Calculated properties

[HISS+SOC] ordered PbS0.75Te0.25 [R3m] (remark: doubtful: it relaxed to a cell whose proportions differ from the given one's by over 8%): calculated electronic band gap = 0.86 eV
[r2SCAN] BaAg2GaGe [I4mm]: average volume per atom = 23.2 Å^3/atom
[r2SCAN] titanium nickel nitride (Ti3NiN) [Cmcm]: lowest zone-center optical phonon frequency (negative if imaginary) = 146.1 1/cm
[PBEsol] intermetallic SrCaSn [F-43m]: polycrystalline shear modulus in the Voigt-Reuss-Hill approximation = 17.85 GPa, Young's modulus (Voigt–Reuss–Hill average) = 44.63 GPa, elastic stiffness coefficient c11 = 60.51 GPa, elastic stiffness coefficient c12 = 14.40 GPa, elastic stiffness coefficient c44 = 15.03 GPa
[PBEsol] intermetallic Mg2ZnIn [Cmmm] (remark: without LO-TO splitting): top zone-centre optical mode = 293 1/cm
[MACE-MPA-0 (machine-learned potential)] GeSi10C [P3m1], biaxially strained by +0.75% in the (11-20) plane: lowest zone-center optical phonon frequency (negative if imaginary) = 58.57 1/cm
[r2SCAN+D3(BJ)] 2H-tantalum diselenide, under +3.38% shear between [1-100] and [0001] (remark: without LO-TO splitting): top zone-centre optical mode = 267 1/cm
[HSE06] Zr2PdNiZn2In2 [P-4m2]: ΔEf = -0.46 eV per atom
[PBEsol] ordered CaS0.75Se0.25 [P4/mmm], at p = 1 GPa: average volume per atom = 22.7 Å^3/atom
[HSE06] yttrium scandium indium oxide (Y2ScInO) [P4/mmm] (remark: doubtful: it includes the strain energy of another functional's geometry): ΔEf = -1.51 eV per atom
[MGGAC] calcium nickel copper silicide (CaNiCuSi) [P6_3mc]: D(E) averaged from about 0.2 eV below to about 0.2 eV above EF = 0.380 states/eV per atom
[r2SCAN] TaVPt6 [Cmmm], +2.4% biaxial strain in the (001) plane: D(E) averaged from about 0.2 eV below to about 0.2 eV above EF = 0.584 states/eV per atom, spin polarization P close to the Fermi level = 30.26 %, maximum local spin moment = 1.600 μB, strain energy per atom = 26.66 meV/atom, average of the two in-plane principal stresses (tension taken as positive) = 11.20 GPa
[MS0] Pd3AgCu2 [P-3m1] (remark: doubtful: it includes the strain energy of another functional's geometry): ΔEf = -0.06 eV per atom
[PBEsol] Ta2RuN [P-6m2]: ΔEf = -0.54 eV per atom
[r2SCAN] YCuSnSe2S [Cc]: minimum first-shell coordination distance d_min of Cu = 2.304 Å, longest Cu bond length in the first coordination shell = 2.622 Å
[HSE06] TiIrGe [P-6m2]: elastic stiffness coefficient c13 = 84.71 GPa, elastic stiffness coefficient c33 = 382.9 GPa, elastic stiffness coefficient c44 = 63.92 GPa, ν (Hill average) = 0.323, longitudinal wave speed cL in a polycrystal = 5.372 km/s, transverse sound velocity vt of the polycrystalline aggregate = 2.745 km/s
[vdW-DF3-opt1] ordered Ba0.5Ca2.5GaO [I4/mmm] (remark: doubtful: the cell and its end members may not have kept one structure): ΔE_mix vs. Pm-3m Ca3GaO and Pm-3m Ba3GaO = 29.30 meV/atom
[LDA] Cs2Ga2As2O [C2/m], under +6.75% shear between [100] and [010]: strain energy per atom = 9.299 meV/atom, shear stress τ = 1.752 GPa
[r2SCAN] strontium rhodium phosphide (SrRhP) [P-6m2]: D(E) averaged from about 0.2 eV below to about 0.2 eV above EF = 0.837 states/eV per atom
[HSE06] monoclinic wolframite-type CuWO4 [P2/c], +3% biaxial strain in the (010) plane (remark: not the ground state): lowest zone-center optical phonon frequency (negative if imaginary) = 69.53 1/cm
[PET-OMAD-S (machine-learned potential)] copper gallium selenide [P4_2/m] (remark: without LO-TO splitting): top zone-centre optical mode = 315 1/cm [experiment: CuGaSe2 (chalcopyrite, I-42d): highest zone-centre phonon = 273 cm⁻¹ (single crystal, E mode, Raman)]
[PBEsol] intermetallic FeBe3 [P4/mmm], uniaxial strain ε = +0.8% along [110] (remark: not the ground state): average transverse strain = -0.170 %
[LDA] Ru2C [Pnnm], on the lattice of Co2C: D(E) averaged from about 0.2 eV below to about 0.2 eV above EF = 0.806 states/eV per atom
[PET-MAD-S 1.6 (machine-learned potential)] calcium magnesium oxide [Pmmn], biaxially strained by +0.8% in the (001) plane: average volume per atom = 11.7 Å^3/atom
[PET-MAD-S 1.6 (machine-learned potential)] ordered Au2AgZn0.5Cd0.5 [I4/mmm]: lowest zone-center optical phonon frequency (negative if imaginary) = 50.29 1/cm
[r2SCAN] dicobalt carbide [Pnnm], biaxially strained by -1.5% in the (001) plane: a-axis lattice constant = 4.255 Å, b-axis lattice constant = 4.257 Å, lattice parameter c = 2.890 Å, density = 8.238 g/cm^3, mean distance to the closest neighbouring atom = 1.857 Å, minimum first-shell coordination distance d_min of C = 1.857 Å [experiment: Co2C (Pnnm): a = 4.447, b = 4.371, c = 2.897 Å (X-ray powder diffraction, on the paper's own axes); unstrained Co2C (Pnnm): density = 7.76 g/cm³]
[PBEsol] barium silver sulfide (BaAg2S2) [I4_1/amd]: ΔEf = -0.91 eV per atom
[HSE06] Ta2V4N3 [C2/m]: D(E) averaged from about 0.4 eV below to about 0.4 eV above EF = 0.389 states/eV per atom, polycrystalline shear modulus in the Voigt-Reuss-Hill approximation = 134.1 GPa, Young's modulus (Voigt–Reuss–Hill average) = 350.4 GPa, highest zone-center phonon frequency of the computed cell = 745.6 1/cm, ΔE_mix vs. P-31m Ta2N and P-31m V2N = 60.02 meV/atom, ν (Hill average) = 0.306
[rVV10] 1T-titanium diselenide [P-3m1], +3.6% axial strain along [11-20] at fixed cross-section (remark: without LO-TO splitting): top zone-centre optical mode = 267 1/cm
[HSE12s] intermetallic Pd5Sn [C2/m], biaxially strained by +3% in the (010) plane: average volume per atom = 15.7 Å^3/atom
[r2SCAN] FeTe [P63/mmc]: maximum local spin moment = 2.888 μB [experiment: FeTe (P4/nmm): ordered moment = 2.3 μB (for Fe, approximate)]
[r2SCAN] L12 Fe3Pt [Pm-3m], biaxially strained by +1.2% in the (110) plane: magnetic moment = 2.33 μB/atom [experiment: unstrained Fe3Pt (Cu3Au type, Pm-3m): saturation moment per atom = 2.24 μB (0 K, ordered state)]